mBEEF run on Au2 Cu1 Ga1 (P4/mmm, no. 123) finished: density of states within about 0.2 eV of the Fermi level = 0.275 states/eV per atom, mean Fermi velocity = 11.25 10⁵ m/s
WC run on As1 Se1 Ta1 (P4/nmm, no. 129) finished: density of states within about 0.2 eV of the Fermi level = 0.722 states/eV per atom
r2SCAN run on Cr1 Cu3 (Pm3̄m, no. 221), in the CrIr₃ lattice finished: density of states within about 0.2 eV of the Fermi level = 0.369 states/eV per atom, mean Fermi velocity = 6.312 10⁵ m/s, spin polarisation near the Fermi level = -22.62 %, shear modulus (Hill average) = 37.52 GPa, Young's modulus (Hill average) = 97.52 GPa, elastic constant C11 = 110.2 GPa
r2SCAN run on Co2 In1 Mn1 N1 (P4/mmm, no. 123), +1.6% [001] uniaxial strain, lateral dimensions fixed finished: density of states within about 0.2 eV of the Fermi level = 0.466 states/eV per atom, spin polarisation near the Fermi level = -53.00 %, largest spin moment on one atom = 3.382 μB
HSE12 run on Se2 V5 (I4/mmm, no. 139), +3% shear, axes [100] and [001] finished: density of states within about 0.2 eV of the Fermi level = 0.467 states/eV per atom
r2SCAN run on Ag2 Cu3 Ru4 (Imm2, no. 44), at 8 GPa finished: density of states within about 0.2 eV of the Fermi level = 0.857 states/eV per atom
r2SCAN run on Mn6NiAl (Pm-3) finished: density of states within about 0.2 eV of the Fermi level = 0.604 states/eV per atom, spin polarisation near the Fermi level = -41.96 %, largest spin moment on one atom = 3.688 μB
HSE06 run on Al5 Au1 Mo1 Nb1 (Pmm2, no. 25) finished: density of states within about 0.2 eV of the Fermi level = 0.254 states/eV per atom
MS1 run on SrIn (R-3m), started as R-3m finished: density of states within about 0.2 eV of the Fermi level = 0.290 states/eV per atom, mean Fermi velocity = 3.279 10⁵ m/s
LDA run on Ge1 N1 Sn2 (P6₃/mmc, no. 194) finished: density of states within about 0.2 eV of the Fermi level = 0.379 states/eV per atom
LDA run on CaCoAgSi2 (I-4m2) finished: density of states within about 0.2 eV of the Fermi level = 0.750 states/eV per atom, spin polarisation near the Fermi level = -10.27 %, largest spin moment on one atom = 0.447 μB
SCAN run on Ca2 Cu4 Ge3 Sc1 (P4̄m2, no. 115) finished: density of states within about 0.2 eV of the Fermi level = 0.395 states/eV per atom
r2SCAN run on Ag3 Hf5 (P4/mmm, no. 123) finished: density of states within about 0.2 eV of the Fermi level = 0.583 states/eV per atom
r2SCAN+rVV10 run on Co1 Ge2 (C2/m, no. 12), biaxially strained by +3% in the (001) plane, cell otherwise fixed finished: density of states within about 0.2 eV of the Fermi level = 0.525 states/eV per atom
PBEsol run on B3 W2 (Imm2, no. 44), (100)-plane biaxial strain: +1% finished: density of states within about 0.2 eV of the Fermi level = 0.265 states/eV per atom, energy relative to the unstrained cell = 3.994 meV/atom, mean in-plane stress, positive in tension = 6.674 GPa
AM05 run on Y₂C electride, +5.4% shear, axes [0001] and [112̄0] finished: density of states within about 0.2 eV of the Fermi level = 0.912 states/eV per atom, mean Fermi velocity = 2.300 10⁵ m/s, energy relative to the unstrained cell = 2.255 meV/atom, shear stress = 0.623 GPa
GW (G0W0@PBEsol) run on TiRh (P4/mmm), -1% biaxial strain in the (001) plane finished: density of states within about 0.2 eV of the Fermi level = 1.028 states/eV per atom, mean Fermi velocity = 3.813 10⁵ m/s
rSCAN run on Ir1 Si2 (Fm3̄m, no. 225) finished: density of states within about 0.2 eV of the Fermi level = 0.299 states/eV per atom, mean Fermi velocity = 8.830 10⁵ m/s
PBEsol run on Al1 Ga2 Gd3 Pd3 (Amm2, no. 38) finished: density of states within about 0.2 eV of the Fermi level = 0.751 states/eV per atom, spin polarisation near the Fermi level = -4.66 %, largest spin moment on one atom = 6.818 μB
r2SCAN run on A15 Ti₃Ir (Pm3̄n, no. 223), +2% uniaxial strain parallel to [001] finished: density of states within about 0.2 eV of the Fermi level = 1.219 states/eV per atom, energy relative to the unstrained cell = 0.550 meV/atom, uniaxial stress, positive in tension = 1.014 GPa
PBEsol run on Bi1 Cd2 Cs2 P1 (P4mm, no. 99) finished: density of states within about 0.2 eV of the Fermi level = 0.074 states/eV per atom
OFR2 run on L10 FePt, at 8 GPa finished: density of states within about 0.2 eV of the Fermi level = 0.574 states/eV per atom, mean Fermi velocity = 5.521 10⁵ m/s, spin polarisation near the Fermi level = -36.02 %, largest spin moment on one atom = 2.899 μB [experiment: FePt (P4/mmm): ordered moment = 2.8 μB (for Fe, by neutron diffraction, on a bulk sample)]
PBEsol run on Cu1 F6 Hf1 (R3̄m, no. 166), in the MnHfF₆ lattice finished: density of states within about 0.2 eV of the Fermi level = 0.899 states/eV per atom
PBEsol run on Pd2PtCo5 (Cmmm) finished: density of states within about 0.2 eV of the Fermi level = 1.100 states/eV per atom, spin polarisation near the Fermi level = -68.87 %, largest spin moment on one atom = 1.836 μB